First-principles data

When KHgSb [P6_3/mmc] (ε_[1-100] = -3%, uniaxial) is calculated with DFT (PBE), the volume is 36.6 A^3/atom.
We ran DFT (PBEsol) on In2Ga3Al3N8 [Pm] (Pm order with 43% unlike pairs) and found that its volume is 12.0 A^3/atom.
When cubic strontium stannate [Pm-3m] (under an applied pressure of 8 GPa) is calculated with PET-OMat-S (machine-learned potential), the volume is 13.2 A^3/atom. Experiment gives SrSnO3 (Pnma) at ambient pressure a volume of 13.13 Å³/atom (diffraction).
We ran MEAM (force field) on MnFeNi2 [I-4m2] (remark: not the ground state) and found that its volume is 11.6 A^3/atom.